Computed values

TaCo2Al (space group Fm-3m), -2.25% uniaxial strain along [110]
functional: WC
density of states N(E) averaged over approximately EF ± 0.2 eV: 0.487 states/eV per atom
mean magnitude of the group velocity on the Fermi surface: 2.743 10⁵ m/s
near-EF spin polarization: 11.90 %
highest spin magnetic moment among all atomic sites: 0.988 μ_B
observed: unstrained TaCo2Al (Fm-3m): ordered moment = 0.75 μB (for Co)

Rb2LiGaF6 (space group Fm-3m)
functional: PBEsol
softest optical mode frequency at q = 0 (negative if unstable): 104.4 cm-1
average ε∞: 2.304
long-wavelength index of refraction (isotropic average): 1.518
linear birefringence (e-ray index minus o-ray index): 0.000